Within HSE12, triclinic MgGe2I6 (space group P-1) is found to have a calculated largest eigenvalue gap in the neighborhood of the Fermi level of 3.205 eV and a calculated energy of the lowest unoccupied state relative to the highest occupied state of 3.205 eV.
Within HSE12, the (001) facet of orthorhombic RhPt3In (space group Cmcm) (7.9 Å thick layer) is found to have a calculated energy band gap of 0.00 eV.
A neutral yttrium vacancy (next to 2 As, 1 P and 3 Te) in triclinic Y6As2PTe3 (space group P-1) (36-atom supercell, elemental reference states) was studied in HSE06 (remark: doubtful: it includes the strain energy of another functional's geometry), where its defect formation energy equals 2.65 eV.
The (10-10) facet of hexagonal Mn5Si (space group P-62m) (3.7 Å thick layer) was studied in r2SCAN (remark: doubtful: the cell isn't fully relaxed), where its vacuum work function equals 3.69 eV.
Bi3SbS2Se2Te2 (space group Pm) was studied in HSE06+D3, where its calculated energy band gap equals 0.77 eV.
Within r2SCAN, the (100) surface of Ti2Ag (space group I4/mmm) (4.4 Å film) is found to have a vacuum work function of 3.72 eV.
tetragonal SrNiGe3 (space group I4mm) was studied in PBEsol (remark: without LO-TO splitting), where its highest phonon wavenumber at q = 0 (without LO–TO splitting) equals 242 1/cm.
A neutral strontium vacancy (8-fold site) in triclinic Sr4Hf3TiO12 (space group P-1) (40-site supercell) was studied in r2SCAN, where its mean outward NN displacement Δr around the defect equals 0.203 Å and its maximum change in position of a host atom equals 0.554 Å.
The (010) facet of monoclinic La6BiSe5 (space group C2/m) (6.5 Å thick layer) was studied in HSE06 (remark: doubtful: it includes the strain energy of another functional's geometry), where its E_surf equals 0.86 J/m^2.
Experimentally, YTaO4 (P2/c) has a Young's modulus of 182 GPa (film, nanoindentation). tetragonal YTaO4 (space group I41md) was studied in SevenNet-0 (machine-learned potential), where its Hill shear modulus equals 61.28 GPa, its VRH Young's modulus equals 164.2 GPa, its C11 equals 344.0 GPa, its C12 equals 16.02 GPa, its C13 equals 120.2 GPa and its C33 equals 357.6 GPa.
monoclinic Au3InSbBi (space group P21/m) was studied in PET-OMAD-S (machine-learned potential) (remark: doubtful: it relaxed to a cell whose proportions differ from the given one's by over 8%), where its formation energy per atom equals -0.07 eV atom⁻¹.
rhombohedral Ca2PtNi3 (space group R-3m) was studied in r2SCAN, where its D(E) averaged from about 0.4 eV below to about 0.4 eV above E_F equals 0.729 states/eV per atom.